Calculated properties

With SevenNet-0 (machine-learned potential), we obtain for Na2Li2OI2 (space group I4/mmm) a second-order elastic constant C$_{44}$ of 8.38 GPa. With LDA, we obtain for Pd a second-order elastic constant C$_{44}$ of 81.59 GPa. As measured, Pd (Fm-3m) has a C44 of 72 GPa (cubic, single crystal, 298 K, adiabatic). With GGA-PBE, we obtain for Ba$_2$GaSbO$_6$ (space group P4/mmm) a second-order elastic constant C$_{44}$ of 93.29 GPa, an isotropic Poisson ratio (VRH) of 0.223, an isotropic aggregate V$_P$ of 5.923 km s⁻¹, a transverse elastic wave velocity in the polycrystal of 3.536 km s⁻¹ and a Debye temperature (elastic) of 486.2 K. With GGA-PBEsol, we obtain for Li$_2$AgSn (space group Fm-3m) a second-order elastic constant C$_{44}$ of 47.37 GPa and an isotropic Poisson ratio (VRH) of 0.328. With CHGNet 0.3.0 (machine-learned potential), we obtain for wurtzite AlN (space group P63mc) a second-order elastic constant C$_{44}$ of 69.94 GPa, an isotropic Poisson ratio (VRH) of 0.354, a Vickers hardness predicted by an empirical model of 10.56 GPa, an isotropic aggregate V$_P$ of 9.834 km s⁻¹, a transverse elastic wave velocity in the polycrystal of 4.673 km s⁻¹ and a Debye temperature (elastic) of 712.0 K. In experiments on it, the C44 is 120 GPa (wurtzite, 300 K), the Poisson's ratio is 0.25 (hexagonal, ceramic), the Knoop hardness is 1230 kgf/mm² (100 g load), the longitudinal speed of sound is 10.72 km/s (typical polycrystalline ceramic, density 3.23 g/cm3), the transverse speed of sound is 6.27 km/s (ceramic, hot pressed, 1% porosity) and the Debye temperature is 967 K (from elastic constants, from the measured elastic constants of Gerlich). With MACE-MPA-0+D3(BJ) (machine-learned potential), we obtain for AgCu$_3$O$_2$ (space group R-3m) a second-order elastic constant C$_{44}$ of 1.15 GPa, an isotropic Poisson ratio (VRH) of 0.470, an isotropic aggregate V$_P$ of 3.869 km s⁻¹, a transverse elastic wave velocity in the polycrystal of 0.915 km s⁻¹ and a Debye temperature (elastic) of 129.3 K. Calculations on FePd$_3$PtNi$_3$ (space group P-4m2) with EAM (force field) yield a second-order elastic constant C$_{44}$ of 83.54 GPa. Calculations on VCo3 (space group I4/mmm) with MACE-MPA-0 (machine-learned potential) yield a second-order elastic constant C$_{44}$ of 135.3 GPa, an isotropic Poisson ratio (VRH) of 0.294, an isotropic aggregate V$_P$ of 6.513 km s⁻¹, a transverse elastic wave velocity in the polycrystal of 3.520 km s⁻¹ and a Debye temperature (elastic) of 524.9 K. Calculations on BaPb2S3 (space group P-3m1) with PET-OMat-S (machine-learned potential) yield a second-order elastic constant C$_{44}$ of 37.28 GPa. Calculations on Cd2Ge (space group Fm-3m) with LDA yield a second-order elastic constant C$_{44}$ of 12.21 GPa, an isotropic Poisson ratio (VRH) of 0.422, an isotropic aggregate V$_P$ of 3.219 km s⁻¹, a transverse elastic wave velocity in the polycrystal of 1.185 km s⁻¹ and a Debye temperature (elastic) of 142.9 K. Calculations on cubic perovskite YAlO3 (space group Pm-3m) with LDA yield a second-order elastic constant C$_{44}$ of 170.3 GPa, an isotropic Poisson ratio (VRH) of 0.213, an isotropic aggregate V$_P$ of 8.843 km s⁻¹, a transverse elastic wave velocity in the polycrystal of 5.342 km s⁻¹ and a Debye temperature (elastic) of 827.6 K. In the lab, YAlO3 (Pnma) shows a longitudinal speed of sound of 8.13 km/s (at room temperature, from the elastic moduli and density). In the lab, YAlO3 (perovskite structure, Pnma) shows a transverse speed of sound of 4.57 km/s (polycrystal). With GGA-PBE, we obtain for Pt a second-order elastic constant C$_{44}$ of 76.37 GPa, an isotropic Poisson ratio (VRH) of 0.383, an isotropic aggregate V$_P$ of 4.024 km s⁻¹, a transverse elastic wave velocity in the polycrystal of 1.751 km s⁻¹ and a Debye temperature (elastic) of 235.2 K. As measured, Pt (Fm-3m) has a C44 of 76 GPa (fcc), a Poisson's ratio of 0.397, a longitudinal speed of sound of 4152 m/s (polycrystal), a transverse speed of sound of 1730 m/s (293 K) and a Debye temperature of 230 K (fcc). With optB88-vdW, we obtain for fluorite-type CoSi2 (space group Fm-3m) a second-order elastic constant C$_{44}$ of 76.90 GPa, an isotropic Poisson ratio (VRH) of 0.338, an isotropic aggregate V$_P$ of 7.024 km s⁻¹, a transverse elastic wave velocity in the polycrystal of 3.473 km s⁻¹ and a Debye temperature (elastic) of 494.4 K. Experiment gives CoSi2 (Fm-3m) a C44 of 84 GPa (single crystal, 298 K, ultrasonic) and a Debye temperature of 510 K. Calculations on Be$_3$La$_2$P$_4$ (space group P-6m2) with PET-OMAD-S (machine-learned potential) yield a second-order elastic constant C$_{44}$ of 28.24 GPa, an isotropic Poisson ratio (VRH) of 0.279, an isotropic aggregate V$_P$ of 5.251 km s⁻¹, a transverse elastic wave velocity in the polycrystal of 2.909 km s⁻¹ and a Debye temperature (elastic) of 345.8 K. Calculations on CeHf (space group R-3m) with PET-OMat-S (machine-learned potential) yield a second-order elastic constant C$_{44}$ of 18.73 GPa, an isotropic Poisson ratio (VRH) of 0.352, an isotropic aggregate V$_P$ of 2.875 km s⁻¹, a transverse elastic wave velocity in the polycrystal of 1.372 km s⁻¹ and a Debye temperature (elastic) of 157.1 K. With PET-MAD-S 1.6 (machine-learned potential), we obtain for ordered In$_{0.5}$Al$_{0.5}$As$_{0.5}$Sb$_{0.5}$ (space group R3m) (using the InGaAsSb cell parameters) a second-order elastic constant C$_{44}$ of 21.37 GPa, an isotropic Poisson ratio (VRH) of 0.300, an isotropic aggregate V$_P$ of 4.223 km s⁻¹, a transverse elastic wave velocity in the polycrystal of 2.259 km s⁻¹ and a Debye temperature (elastic) of 245.5 K.